Computed values

PBE predicts that AgAu3Cu2Sn2 (Pm) (+3% biaxial strain in the (001) plane) has a volume of 18.9 Å³/atom. LDA predicts that the gallium oxide Ga₂O₃ (Cc) has a volume of 13.0 Å³/atom. As measured, Ga2O3 (C2/m) has a volume of 10.44 Å³/atom (273 K, diffraction). PBE+D3(BJ) predicts that W3MoSe8 (Imm2) (-1% biaxial strain in the (010) plane) has a lattice constant a of 3.248 Å, a lattice constant b of 25.64 Å, a lattice constant c of 5.625 Å, a density of 9.068 g/cm³, a mean distance to the nearest neighbour of 2.528 Å and a shortest distance from W to its first shell of neighbours of 2.524 Å. PBE predicts that Pd₃Ag₃Sn₂ intermetallic (Pmm2) (+2.25% shear strain between [010] and [100]) has a calculated band gap of 0.00 eV. PBE+U predicts that Na4Co3O6 (Cm) has a lattice constant a of 11.37 Å, a lattice constant b of 8.430 Å, a lattice constant c of 8.339 Å and a β of the conventional cell of 109.4 °. r2SCAN+D3(BJ) predicts that InAlAsSb (Pmm2) has a volume of 28.3 Å³/atom. PBE+D3(BJ) predicts that Cd2AsI (R3m) has a lattice constant a of 4.506 Å, a lattice constant c of 22.50 Å, a density of 5.372 g/cm³ and a mean distance to the nearest neighbour of 2.680 Å. r²SCAN predicts that CdCoV2O7 (Ima2) has a magnetic moment of 0.00 μB/atom.